First-principles data

ThOs2Si2 (space group I4/mmm, No. 139), -1.5% uniaxial strain along [001] by PBEsol -> wavenumber of the lowest-lying optical phonon at the Brillouin zone centre (negative if imaginary) 97.77 cm-1
Pd2ScHg (space group Fm-3m, No. 225) by LDA -> wavenumber of the lowest-lying optical phonon at the Brillouin zone centre (negative if imaginary) 110.2 cm-1
half-Heusler YPdBi (space group F-43m, No. 216), +3% uniaxial strain along [110] by BLYP -> wavenumber of the lowest-lying optical phonon at the Brillouin zone centre (negative if imaginary) 101.5 cm-1
MoSSe (space group P-6m2, No. 187) by GFN1-xTB (tight binding) (remark: doubtful: it relaxed to a cell whose proportions differ from the given one's by over 8%) -> wavenumber of the lowest-lying optical phonon at the Brillouin zone centre (negative if imaginary) 19.42 cm-1
B2NP (space group P3m1, No. 156), +0.5% uniaxial strain along [1-100] by PBEsol -> wavenumber of the lowest-lying optical phonon at the Brillouin zone centre (negative if imaginary) 265.5 cm-1
PbSi3Ge4 (space group P-4m2, No. 115) by MACE-MPA-0 (machine-learned potential) -> wavenumber of the lowest-lying optical phonon at the Brillouin zone centre (negative if imaginary) 47.72 cm-1
PdNi3Si4 (space group Pm) by GFN1-xTB (tight binding) (remark: doubtful: it relaxed to a cell whose proportions differ from the given one's by over 8%) -> wavenumber of the lowest-lying optical phonon at the Brillouin zone centre (negative if imaginary) 72.15 cm-1
Cu2GaAlO4 (space group P-3m1) by SevenNet-0 (machine-learned potential) -> wavenumber of the lowest-lying optical phonon at the Brillouin zone centre (negative if imaginary) 51.19 cm-1
wurtzite ZnS (space group P63mc), +2% biaxial strain in the (0001) plane by PBE -> wavenumber of the lowest-lying optical phonon at the Brillouin zone centre (negative if imaginary) 68.16 cm-1, direction-averaged optical dielectric constant 5.941; vs measured: unstrained ZnS (phase not stated): electronic permittivity 5.2
AlAgCu2 (space group P2/m, No. 10) by EAM (force field) -> wavenumber of the lowest-lying optical phonon at the Brillouin zone centre (negative if imaginary) 71.16 cm-1
IrNi2Si6 (space group I4/mmm, No. 139) by SevenNet-l3i5 (machine-learned potential) -> wavenumber of the lowest-lying optical phonon at the Brillouin zone centre (negative if imaginary) 82.59 cm-1
GaSe (space group I4/mcm, No. 140) by PET-OMAD-S (machine-learned potential) -> wavenumber of the lowest-lying optical phonon at the Brillouin zone centre (negative if imaginary) -54.83 cm-1
PNbS4 (space group I-4, No. 82), +2% biaxial strain in the (001) plane by r2SCAN -> wavenumber of the lowest-lying optical phonon at the Brillouin zone centre (negative if imaginary) 108.9 cm-1
InGaTe2 (space group I4/mcm) by PBEsol -> wavenumber of the lowest-lying optical phonon at the Brillouin zone centre (negative if imaginary) -41.81 cm-1
w-BN (space group P6_3mc, No. 186), at 2 GPa by LDA -> wavenumber of the lowest-lying optical phonon at the Brillouin zone centre (negative if imaginary) 475.2 cm-1, direction-averaged optical dielectric constant 4.569, static refractive index n(0) averaged over directions 2.138, optical birefringence (extraordinary minus ordinary) 0.035; vs measured: BN (cubic (zincblende), F-43m) at ambient pressure: refractive index 2.117 (at 589 nm, 300 K); BN (hexagonal layered (hBN), P63/mmc) at ambient pressure: size of the birefringence 0.9 (single crystal, at 250 nm, optically negative, imaging spectroscopic ellipsometry); BN (phase not stated) at ambient pressure: electronic permittivity 4.5 (optical dielectric constant)
Na2Au2TeSe (space group P4mm, No. 99), at 1.5 GPa by PBEsol -> wavenumber of the lowest-lying optical phonon at the Brillouin zone centre (negative if imaginary) -64.29 cm-1
Pb2TiSnO6 (space group P4mm, No. 99) by MACE-MPA-0 (machine-learned potential) -> wavenumber of the lowest-lying optical phonon at the Brillouin zone centre (negative if imaginary) 26.02 cm-1
InAlPBi (space group R3m) by PBEsol -> wavenumber of the lowest-lying optical phonon at the Brillouin zone centre (negative if imaginary) 41.46 cm-1
Cs2K3CuO2Te (space group P-4m2, No. 115) by MACE-MPA-0 (machine-learned potential) -> wavenumber of the lowest-lying optical phonon at the Brillouin zone centre (negative if imaginary) 33.83 cm-1
ordered CdS0.5Se0.5 (space group P6_3mc, No. 186), on the lattice of Hg2SSe by PBE -> wavenumber of the lowest-lying optical phonon at the Brillouin zone centre (negative if imaginary) 29.83 cm-1
Sc2InN3 (space group P-3m1, No. 164) by PBEsol -> wavenumber of the lowest-lying optical phonon at the Brillouin zone centre (negative if imaginary) 119.5 cm-1, direction-averaged optical dielectric constant 9.550, static refractive index n(0) averaged over directions 3.090, optical birefringence (extraordinary minus ordinary) -0.064
Li2MgZrO4 (space group I-4m2, No. 119), -0.8% uniaxial strain along [001] by r2SCAN -> wavenumber of the lowest-lying optical phonon at the Brillouin zone centre (negative if imaginary) -50.67 cm-1, direction-averaged optical dielectric constant 3.724, static refractive index n(0) averaged over directions 1.930, optical birefringence (extraordinary minus ordinary) 0.029
NiAs-type PtBi by PBEsol -> wavenumber of the lowest-lying optical phonon at the Brillouin zone centre (negative if imaginary) 69.75 cm-1
Cd2PI (space group R3m), -1.5% biaxial strain in the (0001) plane, other dimensions held by PET-OMat-S+D3(BJ) (machine-learned potential) -> wavenumber of the lowest-lying optical phonon at the Brillouin zone centre (negative if imaginary) 20.97 cm-1
Ge, isolated sheet by PBEsol -> wavenumber of the lowest-lying optical phonon at the Brillouin zone centre (negative if imaginary) -131.2 cm-1
BaSrReSnO6 (space group P3m1) by PBE -> wavenumber of the lowest-lying optical phonon at the Brillouin zone centre (negative if imaginary) -129.3 cm-1
SnPI (space group P3m1) by PBE+D3(BJ) -> wavenumber of the lowest-lying optical phonon at the Brillouin zone centre (negative if imaginary) 37.07 cm-1
NaAuS2 (space group I4_1/amd, No. 141) by PET-MAD-S 1.6 (machine-learned potential) -> wavenumber of the lowest-lying optical phonon at the Brillouin zone centre (negative if imaginary) 76.07 cm-1
SbGaAs2 (space group R3m) by PBEsol -> wavenumber of the lowest-lying optical phonon at the Brillouin zone centre (negative if imaginary) 25.89 cm-1
L12 Cu3Ag (space group Pm-3m), -1% biaxial strain in the (001) plane by PBEsol -> wavenumber of the lowest-lying optical phonon at the Brillouin zone centre (negative if imaginary) 129.7 cm-1
defect chalcopyrite CdIn2Te4 by LDA -> wavenumber of the lowest-lying optical phonon at the Brillouin zone centre (negative if imaginary) 45.88 cm-1
Al3NO3 (space group R-3m, No. 166), +1% uniaxial strain along [0001] by PBEsol -> wavenumber of the lowest-lying optical phonon at the Brillouin zone centre (negative if imaginary) 218.5 cm-1, direction-averaged optical dielectric constant 3.655